compound	symmetry	case	theory	result	expt.
C2H3AuClN	P21/m	at 1 GPa	r2SCAN+D3(BJ)+SOC	calculated minimum direct energy gap 3.489 eV	-
RbCs$_3$OI$_2$	Immm	-	DFT-LDA	calculated minimum direct energy gap 0.813 eV	-
InN	P42/mnm	-1.5% biaxial strain in the (001) plane, other dimensions held	HSE	calculated minimum direct energy gap 0.961 eV; energy relative to the unstrained structure 6.728 meV per atom; half-trace of the in-plane stress tensor (compression negative) -4.335 GPa	unstrained InN (P63mc): band gap 0.7 eV (photoluminescence)
chalcopyrite copper gallium telluride	-	+0.5% [110] uniaxial strain	HSE	calculated minimum direct energy gap 1.310 eV; hole effective mass m$_h$* harmonically averaged over directions 0.215 m_e; energy relative to the unstrained structure 0.151 meV per atom; tension-positive uniaxial stress 0.350 GPa	CuGaTe2 (I-42d): hole mass 0.65 m_e (powder, doped, 300 K, density-of-states mass from measured Seebeck and Hall data); unstrained CuGaTe2 (chalcopyrite, I-42d): band gap 1.24 eV
HfIn$_2$MgO$_6$	R$\bar{3}$	-0.5% [1$\bar{1}$00] uniaxial strain	optB88-vdW	calculated minimum direct energy gap 2.784 eV	-
TiSn$_2$O$_4$	P4$_2$/mbc	+4.5% (001) biaxial strain, out-of-plane dimension fixed	HSE	calculated minimum direct energy gap 2.295 eV	unstrained TiSn2O4 (P42/mbc): band gap 1.5 eV (powder, surface photovoltage spectroscopy)
AlNa$_2$F$_5$	Immm	cell parameters taken from Ag$_2$AlF$_5$	HSE	calculated minimum direct energy gap 8.701 eV	-
SnRb$_2$BrI$_3$	I4mm	-	r²SCAN	calculated minimum direct energy gap 1.111 eV	-
In$_2$Sc$_2$P$_3$F$_3$	C2	-1.5% [010] uniaxial strain	GW (G₀W₀@PBE)	calculated minimum direct energy gap 1.344 eV	-
NbTaO$_5$	Pm	biaxially strained by +2.4% in the (001) plane	AM05	calculated minimum direct energy gap 2.025 eV	-
C$_{20}$H$_{16}$Br$_2$	P$\bar{1}$	biaxially strained by +1.6% in the (001) plane	DSH	calculated minimum direct energy gap 5.835 eV	-
In3Y4BN8	P3m1	on the lattice of Ga3Y4BN8	HSE	calculated minimum direct energy gap 1.490 eV	-
ordered Ca$_2$NBr$_{0.5}$I$_{0.5}$	R$\bar{3}$m	-	HSE	calculated minimum direct energy gap 3.515 eV	-
C$_{12}$Cl$_8$N$_4$S$_2$	C2/m	under 2 GPa	HISS	calculated minimum direct energy gap 1.431 eV	-
C$_{10}$H$_5$ClSe$_3$	P$\bar{1}$	-	RS-DDH	calculated minimum direct energy gap 1.995 eV	-
GaYN$_2$	P3m1	-	GW (G₀W₀@PBE)	calculated minimum direct energy gap 2.272 eV	-